Calculated properties

DFT (r2SCAN) run on (111)-oriented YBC surface [#12] finished: surface formation energy = 1.38 J/m2
r²SCAN+rVV10 run on NaBa3In [#63] finished: maximum local moment m_max = 0.17 Bohr magnetons, saturation magnetization = 0.00 T, Fermi-level spin polarization magnitude = 0.00 %, energy advantage of parallel spin alignment over the best alternative arrangement = -18 meV per magnetic atom
r²SCANh run on geikielite (MgTiO3) [#148] finished: average volume per atom = 10.2 Å3/atom [lab value: volume 10.25 Å³/atom (diffraction)]
hybrid DFT (HSE06) run on Ca3Al4O9 [#35] finished: average volume per atom = 12.6 Å3/atom